Computed values

Crystal, Symmetry, Case, Theory, Volume [Å³/atom], experiment
As1 Ca1 H1 Mn1, "P4/nmm, No. 129", -, PET-OMat-S (machine-learned potential), 15.4, -
C2H5NO2, "P1, No. 1", under 4 GPa, r²SCAN+D3(BJ), 6.7, "C2H5NO2 (P1) at ambient pressure: volume = 7.79 Å³/atom (290 K, diffraction)"
beta-dichromium nitride, "P-31m, No. 162", -, r²SCAN-L, 9.6, volume = 9.97 Å³/atom (diffraction)
Ag1 Lu1 Mo2 O8, "P-3m1, No. 164", -, r²SCAN, 16.4, -
AuCu2GaS4, I-42m, -2% biaxial strain in the (001) plane, GGA-PBEsol, 18.8, -
Ge2 N2 O1, "Cmc2_1, No. 36", uniaxially strained by -2% along [010], PET-OMat-S (machine-learned potential), 14.0, unstrained Ge2 N2 O1 (Cmc21): volume = 13.68 Å³/atom (diffraction)
Hg5 S1 Se1 Te3, "R3m, No. 160", -0.8% (0001) biaxial strain, SOGGA, 30.9, -
Co8 Ta1, "I4/mmm, No. 139", -, GGA-PBEsol, 11.0, -